First-principles data

- In2SeS (space group P-3m1, trigonal): PET-OMAD-S+D3(BJ) (machine-learned potential) average volume per atom 26.1 Å3/atom
- SiO2 (space group P6_222, hexagonal), +1.6% uniaxial deformation along [0001]: LDA average volume per atom 13.7 Å3/atom [measured: unstrained SiO2 (P6222): volume = 13.23 Å³/atom (diffraction)]
- phi-In2Ag (space group I4/mcm, tetragonal): HSEsol average volume per atom 21.6 Å3/atom [measured: volume = 22.17 Å³/atom (diffraction)]
- Zn5S3Se2 (space group R3m, rhombohedral), -2.25% uniaxial deformation along [0001]: PBEsol average volume per atom 20.2 Å3/atom
- C6H6BrN (space group P2_1/m, monoclinic): HSE06+D3(BJ) average volume per atom 11.2 Å3/atom [measured: volume = 11.43 Å³/atom (120 K, diffraction)]
- LaNaK2F6 (space group I4/m, tetragonal): MS1 average volume per atom 18.1 Å3/atom
- RbY2TlSe4 (space group P-6m2), -1% biaxial strain in the (11-20) plane: HSE06 average volume per atom 29.5 Å3/atom
- Ni9TiZrY (space group R3m, rhombohedral), +1% biaxial strain parallel to (0001): PBEsol average volume per atom 13.0 Å3/atom